Computed values

[r2SCAN+U] Sr2AlWO6 (I4/mmm): Sr RMS displacement per axis at 298 K = 0.078 angstrom, Al RMS displacement per axis at 298 K = 0.058 angstrom, W RMS displacement per axis at 298 K = 0.049 angstrom, O RMS displacement per axis at 298 K = 0.085 angstrom
[r2SCAN+rVV10] K6HgO2 (P-31m): absolute value of the nuclear quadrupole coupling constant of mercury = 123 MHz, highest Hg NQR frequency = 61.3 MHz
[r2SCAN meta-GGA] Gd2YMg3AuGa2 (Amm2): EFG tensor eigenvalue V_zz for Au = 4.61 ×10²¹ V/m², asymmetry parameter η of the Au EFG tensor = 0.16, absolute value of the nuclear quadrupole coupling constant of gold = 60.9 MHz, highest Au NQR frequency = 30.6 MHz
[r2SCAN + spin-orbit coupling] Hf2MnCo3 (P6_3/mmc): Hf orbital magnetic moment (spin quantization axis along c) = -0.053 Bohr magnetons, Mn orbital magnetic moment (spin quantization axis along c) = -0.003 Bohr magnetons, Hf orbital moment for magnetization along the a axis = -0.034 Bohr magnetons, Mn orbital moment for magnetization along the a axis = 0.014 Bohr magnetons
[r2SCAN meta-GGA] Sc6RhSb2 (P-62m): magnon stiffness constant D = 418 meV Å², micromagnetic exchange stiffness = 2.8 pJ/m
[r2SCAN + spin-orbit coupling] Rb2CoAuO4 (Amm2): magnetocrystalline anisotropy energy per unit volume = 0.0093 MJ/m³, MAE = 0.0096 meV per magnetic atom
[r2SCAN meta-GGA] Sr2MgFeO6 (Fm-3m): Curie temperature = 166 K, magnon stiffness constant D = 205 meV Å², micromagnetic exchange stiffness = 2.8 pJ/m
[r2SCAN with HSE06 band edges] Ruddlesden-Popper Ba2ZrO4 (I4/mmm), Nb_Zr defect, in the growth environment that most promotes this defect (remark: further charges may be stable): midgap formation energy = -1.53 eV
[r2SCAN meta-GGA] epsilon-Ag2V4O11: Ag RMS displacement per axis at 298 K = 0.124 angstrom, V RMS displacement per axis at 298 K = 0.079 angstrom, O RMS displacement per axis at 298 K = 0.100 angstrom
[r2SCAN meta-GGA] CoIrSb6 (C2/m), 193Ir Mössbauer spectrum: quadrupole splitting (QS) at the Ir site = -0.69 mm/s, EFG tensor eigenvalue V_zz for Ir = -4.34 ×10²¹ V/m², asymmetry parameter η of the Ir EFG tensor = 0.45
[r2SCAN meta-GGA] Ru5ZnSi4 (P4/mmm): lowest plasmon energy = 23.66 eV, spectral width of the indefinite-permittivity range = 0.00 eV
[r2SCAN with HSE06 band edges] wolframite-type ScTaO4 (P2/c), Mg_Sc defect, in the growth environment that most promotes this defect (remark: further charges may be stable): midgap formation energy = -0.19 eV
[r2SCAN meta-GGA] RhAu2Zn8 (C2/m), 197Au Mössbauer spectrum: quadrupole splitting (QS) at the Au site = 0.97 mm/s, EFG tensor eigenvalue V_zz for Au = 9.16 ×10²¹ V/m², asymmetry parameter η of the Au EFG tensor = 0.12
[r2SCAN meta-GGA] Zr6PtSn2 (P-62m): EFG tensor eigenvalue V_zz for Pt = 43.5 ×10²¹ V/m², asymmetry parameter η of the Pt EFG tensor = 0.00
[r2SCAN + spin-orbit coupling] MnCo3 (P4/mmm): Mn orbital magnetic moment (spin quantization axis along c) = 0.013 Bohr magnetons, Mn orbital moment for magnetization along the a axis = 0.016 Bohr magnetons
[r2SCAN meta-GGA] 27H-SiC (remark: signs depend on the cell's orientation): Pockels tensor component r51 = 0.29 pm/V, Pockels tensor component r13 = 0.29 pm/V, Pockels tensor component r33 = -0.24 pm/V, Pockels tensor component r22 = 0.05 pm/V
[r2SCAN with HSE06 band edges] type-II clathrate Ge (Fd-3m), P_Ge defect, Wyck. 8a, frac. coords. 0.12 0.12 0.12, most defect-favoring growth limit (remark: further charges may be stable): E_form at the VBM (q = +1) = -1.04 eV, E_form at the VBM (q = 0) = 0.35 eV
[r2SCAN meta-GGA] Ti4IrPd (P4/mmm): EFG tensor eigenvalue V_zz for Ir = -12.4 ×10²¹ V/m², asymmetry parameter η of the Ir EFG tensor = 0.00, absolute value of the nuclear quadrupole coupling constant of iridium = 244 MHz, highest Ir NQR frequency = 122 MHz
[HSE06 + spin-orbit coupling] α-LaS2 (P2_1/c): intrinsic carrier concentration at 600 K = 1.5e+14 cm^-3
[r2SCAN meta-GGA] CaZnSi2O6 clinopyroxene, neutral Va_Zn defect, Zn-rich limit (remark: ends as Ca on Zn's site beside a vacancy of Ca): E_f = 6.85 eV
[r2SCAN meta-GGA] La2Ir2In (Immm): EFG tensor eigenvalue V_zz for Ir = 26.8 ×10²¹ V/m², asymmetry parameter η of the Ir EFG tensor = 0.80
[GW (G0W0@r2SCAN)] CuZn3InS5 (P1): calculated E_g = 2.31 eV
[r2SCAN + spin-orbit coupling] TiVS3 (R-3): local orbital moment on V with [1 0.03 0] as the spin quantisation axis = -0.023 Bohr magnetons
[r2SCAN meta-GGA] Cu2CdGeSe2S2 (C2): effective mass of the hole polaron = 0.70 m_0
[r2SCAN meta-GGA] Cu2ZnGeTeS3 (Cm): Cu RMS displacement per axis at 298 K = 0.122 angstrom, Zn RMS displacement per axis at 298 K = 0.110 angstrom, Ge RMS displacement per axis at 298 K = 0.087 angstrom, Te RMS displacement per axis at 298 K = 0.093 angstrom, S RMS displacement per axis at 298 K = 0.093 angstrom
[r2SCAN + spin-orbit coupling] LiCoAs (P4/nmm): MAE = 0.18 meV per magnetic atom
[r2SCAN meta-GGA] Ca2Au2In (P4/mbm): absolute value of the nuclear quadrupole coupling constant of gold = 328 MHz, highest Au NQR frequency = 167 MHz
[HSE06 + spin-orbit coupling] Sc2GeO5 (C2/c), electrons: thermoelectric power at 900 K and a carrier density of 1e+21 cm⁻³ = -86 uV/K
[GW (G0W0@r2SCAN)] LaPO4 (P21/c): calculated E_g = 8.69 eV [measured: optical gap 8.0 eV (host exciton creation energy near 10 K)]
[r2SCAN with HSE06 band edges] Ba2HfO4 (I4/mmm), Mn_Hf defect, in the growth environment that most promotes this defect (remark: further charges may be stable): midgap formation energy = 0.36 eV
[r2SCAN meta-GGA] La3CoGa2 (C2/c): modulus of elasticity in shear = 21.1 GPa, Young modulus = 56.1 GPa, Poisson's ratio = 0.33, bulk modulus −V(∂P/∂V) = 55.1 GPa, A_U = 0.46
[r2SCAN+rVV10] ZnIn2Te2S2 (P1): Zn RMS displacement per axis at 0 K = 0.050 angstrom, In RMS displacement per axis at 0 K = 0.043 angstrom, Te RMS displacement per axis at 0 K = 0.041 angstrom, S RMS displacement per axis at 0 K = 0.054 angstrom